DFT results

According to DFT (r2SCAN), the Ag2CuSb (010) surface (Pmn2_1) (film 10.3 angstroms in thickness) has a work function Φ of 4.52 eV.

At the DFT (PBEsol) level, MgZn2O3 (R3) shows a lattice constant a of 5.627 angstrom and a c of 15.51 angstrom.

According to DFT (PBEsol), rutile MoO2 (remark: doubtful) has a density of states N(E) averaged over approximately EF ± 0.2 eV of 0.535 states/eV per atom.

According to DFT (PBEsol), Zr4CN3 (R-3m) has a density of states N(E) averaged over approximately EF ± 0.4 eV of 0.275 states/eV per atom.

At the DFT (PBE) level, the (10-10) surface of Rb2SnF6 (P-3m1) (16.1 Å film) shows a specific surface energy of 0.16 J/m².

At the HSE06@PBE level, the SiO2 (110) surface (C222_1) (film 4.4 angstroms in thickness) shows an electron affinity (EA) of 2.26 eV. As measured, SiO2 (amorphous) has an electron affinity of 0.9 eV (298 K).

According to DFT (PBEsol), the rutile-type PdF2 (100) surface (P4_2/mnm) (film 12.0 angstroms in thickness) has a work function Φ of 6.72 eV.

According to DFT (LDA), substitutional lead on the antimony site in Hf3Sb (P6_3/mmc) (1/6 substitution) has a density of states N(E) averaged over approximately EF ± 0.4 eV of 0.988 states/eV per atom.

At the DFT (PBE) level, the (101) surface of KFe2As2 (I4/mmm) (7.1 Å film) shows a magnetic moment of 0.66 Bohr magnetons per atom.

At the rigid-ion Morse (force field) level, the (001) surface of karrooite (MgTi2O5) (film 5.1 angstroms in thickness) shows a specific surface energy of 1.44 J/m².

At the DFT (r2SCAN) level, LuSc3Os8 (P3m1) shows a formation energy of -0.44 eV/atom.

According to DFT (PBEsol), ZrV2CN2 (P3m1) has a formation energy of -1.06 eV/atom.

At the DFT (PBEsol) level, Ti2VCN2 (P3m1) shows a volume per atom of 9.1 Å3/atom.

At the PBE+D3(BJ) level, the chalcopyrite AgGaS2 (110) surface (I-42d) (film 10.0 angstroms in thickness) (remark: doubtful: it includes the strain energy of another functional's geometry) shows a specific surface energy of 0.63 J/m².

According to DFT (PBEsol), substitutional lithium on the magnesium site in MgCdTe2 (P-4m2) (1/8 substitution) has an energy of substitution of 0.96 eV.

At the PBE+D3(BJ) level, WMo3TeS7 (Pm) shows a density of states N(E) averaged over approximately EF ± 0.4 eV of 0.316 states/eV per atom and a ΔE_mix vs. Pm WMo3Te8 and Pm WMo3S8 of -15.10 meV/atom.

According to DFT (LDA), a freestanding sheet of BN (P-6m2) (2 monolayers) has a cleavage energy Ecl of 0.16 J/m².

According to rVV10, a freestanding sheet of PbBr2 (P3m1) (4 monolayers) (remark: doubtful) has an IP of 6.88 eV.

At the PET-MAD-S 1.6 (machine-learned potential) level, the neutral nitrogen self-interstitial in Ta4N5 (I4/m) (tantalum-rich, 36 atoms/cell) shows a formation energy E_f of 4.77 eV.

At the DFT (LDA) level, AlBN2 (Amm2) (remark: doubtful: it relaxed to a cell whose proportions differ from the given one's by over 8%) shows a volume per atom of 10.0 Å3/atom.

At the DFT (PBE) level, the PdNiSi2 (001) surface (P2_1/m) (film 17.8 angstroms in thickness) shows a density of states N(E) averaged over approximately EF ± 0.2 eV of 0.387 states/eV per atom.

At the revTPSS level, Hf3Zr2N5 (Immm) shows a density of states N(E) averaged over approximately EF ± 0.4 eV of 0.305 states/eV per atom.

At the DFT (PBE) level, HfO2 (P42/nmc) shows a static εr of 179.3. When HfO2 (phase not stated) is measured, the static permittivity is 25 (bulk value).

According to PET-OMAD-S (machine-learned potential), SiSn (F-43m) has a polycrystalline longitudinal sound velocity of 4.617 km s⁻¹, a transverse sound velocity vt of the polycrystalline aggregate of 2.583 km s⁻¹ and a Debye temperature derived from elastic moduli of 285.6 K.

At the DFT (PBE) level, a neutral phosphorus-site vacancy (site 3 of 4) in In3Al3P4As2 (Cm) (36-atom host supercell, chemical potentials taken from the elemental phases) (remark: doubtful: it includes the strain energy of another functional's geometry) shows a formation energy E_f of 2.46 eV.

At the AM05 level, the B8 MgTe (10-10) surface (film 18.3 angstroms in thickness) shows an IP of 5.56 eV.

At the rev-vdW-DF2 level, a freestanding sheet of AgPb4O4Cl (P4/n) (1 layer thick) shows an electron affinity (EA) of 2.95 eV.

According to DFT (PBEsol), the (11-20) surface of CdZnSe2 (P3m1) (6.2 Å film) has a calculated minimum direct band gap of 1.939 eV. When bulk CdZnSe2 (alloy, F-43m) is measured, the band gap is 2.1 eV (experimental value quoted from Adachi's 2009 compilation).

At the DFT (PBE) level, substitutional silicon on the nitrogen site in NiN2O6 (Pa-3) (1/8 substitution) shows a total magnetic moment per cell of 6.998 μ_B and a maximum atom-resolved spin moment of 1.576 μ_B.

At the r2SCAN+rVV10 level, the (11-20) surface of SnGe2SSe2 (P3m1) (4.0 Å film) (remark: doubtful: it includes the strain energy of another functional's geometry) shows a specific surface energy of 0.25 J/m².

According to PBE+D3(BJ), a freestanding sheet of ZrTiS2Se2 (Pm) (1 layer thick) has a formation energy of -1.27 eV/atom.

At the optB88-vdW level, HfReSi (P-62m) shows a calculated VBM–CBM gap of 0.00 eV.